Calculated properties

r2SCAN+rVV10 run on cubic SnSrO3 finished: atomic volume = 13 Å3/atom [experiment: SnSrO3 (Pnma): volume = 13.07 Å³/atom (diffraction)]
r2SCAN+rVV10 run on In5As3S3 in Cm, (010) surface finished: surface energy γ = 0.6 J m-2
r2SCAN+rVV10 run on MgAs2 in C2/m, No. 12 finished: atomic volume = 21 Å3/atom
DFT-r2SCAN run on Cu4CaSi3 in P4/mmm, No. 123 finished: E_form = -0.3 eV atom⁻¹
DFT-r2SCAN run on TaLu12Sb3O28 (30-1) surface in C2/m, No. 12 finished: surface energy γ = 1.1 J m-2
DFT-r2SCAN run on Ti2Hf2N3 in R-3m, No. 166 finished: magnetic moment per atom = 0.0 μB per atom
r2SCAN, against HSE06's band edges run on Ti3Sr2O8 in C2/m, No. 12, Al-for-Ti substitution finished: donor level below the CBM = 3.32 eV, distance of the deepest charge transition level from the closer band edge = 1.17 eV, acceptor level position above Ev = 1.17 eV
DFT-r2SCAN run on Ni3Hf2Si in R-3m, No. 166 finished: bulk modulus K = 193 GPa
DFT-HSE06 run on Ca3TeO6 in R-3 finished: computed energy gap = 5.0 eV
the study of a defect (r2SCAN+rVV10, against HSE06's band edges) run on half-Heusler PtYSb, interstitial H atom finished: ΔHf of the defect at EF = E_VBM + Eg/2 in its most favorable growth limit = 1.47 eV
the study of doping limits (r2SCAN, against HSE06's band edges) run on Al2CaSrSi2N6 in P1, No. 1 finished: E_CBM − E_pin for n-type doping = 1.50 eV, p-type pinning level E_pin − E_VBM = 1.22 eV, larger of the n-type and p-type doping limits = 1.50 eV
DFT-r2SCAN run on Cu8Ag in I4/mmm, (109) surface finished: work function Φ = 4.8 eV
r2SCAN+rVV10 run on OF2 in Aea2, No. 41 finished: theoretical density = 2.16 g/cm^3, E_hull (compound itself excluded from the hull) = 88 meV/atom, E_coh = 1.56 eV atom⁻¹
DFT-r2SCAN run on SnHf3O8 in I-42m, No. 121 finished: theoretical density = 9.70 g/cm^3, E_hull (compound itself excluded from the hull) = 69 meV/atom, E_coh = 7.02 eV atom⁻¹
DFT-r2SCAN run on LaSBr in Pbca, No. 61 finished: E_form = -2.4 eV atom⁻¹
DFT-r2SCAN run on Al4W11 in P-1, No. 2 finished: theoretical density = 15.12 g/cm^3, E_hull (compound itself excluded from the hull) = 121 meV/atom, E_coh = 6.77 eV atom⁻¹, density of states at the Fermi energy = 0.51 per eV per atom